Simulation summary

InAl3P3As (Pmm2) ((001) biaxial strain, ε = +0.75%) was studied in r2SCAN, where its softest optical mode frequency at q = 0 (negative if unstable) equals 76.30 1/cm, its mean clamped-ion dielectric constant equals 8.070 and its direction-averaged n(0) equals 2.841.
BaAu4ZnIn (I-4m2) was studied in HSE06, where its DOS near E_F (about ±0.2 eV) equals 0.324 states/eV per atom, its Hill shear modulus equals 21.14 GPa, its VRH Young's modulus equals 57.95 GPa, its elastic stiffness c11 equals 116.0 GPa, its elastic stiffness c12 equals 69.03 GPa and its elastic stiffness c13 equals 43.39 GPa.
Within HSE06, Ruddlesden-Popper Ba2ZrO4 (I4/mmm) (+6.75% shear strain between [110] and [001]) is found to have a mean distance to the closest neighbouring atom of 2.251 Å and a maximum distance from Ba to its first-shell neighbors of 3.043 Å.
Within SG4, Cd2Si2PSb3 (C2) is found to have a Hill shear modulus of 25.10 GPa, a VRH Young's modulus of 65.85 GPa, a highest Γ-point phonon frequency of the simulation cell of 440.3 1/cm, an isotropic Poisson ratio (VRH) of 0.312, a longitudinal sound speed in the polycrystalline material of 4.207 km/s and an aggregate shear-wave velocity V_S of 2.201 km/s.
Within HSE06, CdHg2MnS4 (Cm) (remark: not the ground state) is found to have a largest on-site spin moment of 4.496 μ_B.
Within r2SCAN, Li2SOH2 (Pmn2_1) is found to have a formation enthalpy of -1.2 eV per atom.
Within GW (G₀W₀@HSE06), AgBS2 (P2_1) is found to have a theoretical bandgap energy of 2.5 eV.
Ta2Ru3In (P4/mmm) was studied in PET-MAD-S 1.6 (machine-learned potential), where its elastic stiffness c44 equals 78.24 GPa, its isotropic Poisson ratio (VRH) equals 0.322, its longitudinal sound speed in the polycrystalline material equals 4.464 km/s, its aggregate shear-wave velocity V_S equals 2.288 km/s and its Debye characteristic temperature from elastic data equals 301.3 K.
Zr6N (P-31m) was studied in LDA (VWN), where its theoretical bandgap energy equals 0.0 eV.
SrCoO6Br (P312) (+1% uniaxial strain along [0001]) was studied in r2SCAN, where its E_strain equals 0.517 meV per atom and its tension-positive uniaxial stress equals 1.326 GPa.
Within GAM, RbAgSe (P6_3/mmc) is found to have a formation enthalpy of -0.6 eV per atom.
TiO (P-62m) (+4.5% biaxial strain in the (0001) plane) was studied in HSE12, where its softest optical mode frequency at q = 0 (negative if unstable) equals 255.2 1/cm.
ordered Ge0.25Si0.75 (Pmma) (under uniaxial strain of +2% in the [100] direction, other dimensions fixed) was studied in r2SCAN, where its mean distance to the closest neighbouring atom equals 2.383 Å, its shortest Si–neighbor distance in the first coordination shell equals 2.373 Å and its maximum distance from Si to its first-shell neighbors equals 2.398 Å.
CsH2SI (Pmma) was studied in PBEsol, where its mean clamped-ion dielectric constant equals 2.921 and its direction-averaged n(0) equals 1.709.
HfTiC (Fmmm) was studied in r2SCAN, where its formation enthalpy equals -0.3 eV per atom.
Within HSE06, Ba2TaMnO6 (Fm-3m) (remark: not the ground state) is found to have a net magnetization of 0.4 Bohr magnetons per atom.
Within MACE-MPA-0 (machine-learned potential), Ba6In2ON (Fm-3m) (remark: doubtful: the cell and its end members may not have kept one structure) is found to have an excess enthalpy over a mechanical mixture of Pm-3m Ba3InO and Pm-3m Ba3InN of -11.15 meV per atom.
Within PET-OMAD-S+D3(BJ) (machine-learned potential), Al2Te5 (Cmc2_1) ((001) biaxial strain, ε = +2%) (remark: without LO-TO splitting) is found to have a top zone-centre optical mode of 370 1/cm.
wurtzite InP (P63mc) (-1.6% biaxial strain in the (11-20) plane) was studied in CHGNet 0.3.0 (machine-learned potential), where its average volume per atom equals 26 Å³ per atom. When unstrained InP (F-43m) is measured, the volume is 25.03 Å³/atom (diffraction).
MgAg2GeSe4 (I-4) was studied in PBEsol, where its Debye characteristic temperature from elastic data equals 191.9 K.
Within HSE06, ZrInSb2 (Amm2) is found to have a DOS near E_F (about ±0.2 eV) of 0.245 states/eV per atom and a mean carrier speed at the Fermi energy of 8.495 10⁵ m/s.
Within PET-OMat-S (machine-learned potential), NaIn2Cl3 (C2/m) is found to have an average volume per atom of 30 Å³ per atom.
ZrSn2S2Se4 (C2/m) (pressurized to 1 GPa) was studied in rVV10, where its average volume per atom equals 25 Å³ per atom.
Within PET-MAD-S 1.6 (machine-learned potential), InGa2AsBi2 (I-4m2) is found to have a Hill shear modulus of 23.36 GPa, a VRH Young's modulus of 59.50 GPa, an elastic stiffness c11 of 75.89 GPa, an elastic stiffness c12 of 23.44 GPa, an elastic stiffness c13 of 32.70 GPa and an elastic stiffness c33 of 64.54 GPa.
Within r2SCAN+D3(BJ), 15R-SiC ((11-20) biaxial strain, ε = +0.8%) is found to have an average volume per atom of 10 Å³ per atom. Experiment gives unstrained SiC (P3m1) a volume of 10.33 Å³/atom (diffraction).
YSc5N4 (C2/m) was studied in r2SCAN, where its theoretical bandgap energy equals 0.0 eV.
Within DSH, SrAuO2 (C2/m) is found to have a theoretical bandgap energy of 3.3 eV.
Cd5Cu (P-3m1) was studied in PET-MAD-S 1.6 (machine-learned potential), where its formation enthalpy equals 0.1 eV per atom.
Within optB86b-vdW, NbNi4 (I4/m) is found to have a DOS near E_F (about ±0.2 eV) of 1.154 states/eV per atom.
Ag2Ga3 (P-3m1) was studied in HSE06, where its average volume per atom equals 19 Å³ per atom.
Within N12, AuBiS2 (R-3m) (+1.5% biaxial strain in the (0001) plane) is found to have a theoretical lowest direct band-gap energy E_dir of 1.524 eV.
YTaN2O (Ima2) was studied in r2SCAN, where its theoretical lowest direct band-gap energy E_dir equals 1.867 eV. As measured, YTaN2O (alloy, Pnma) has a band gap of 2.1 eV (diffuse reflectance).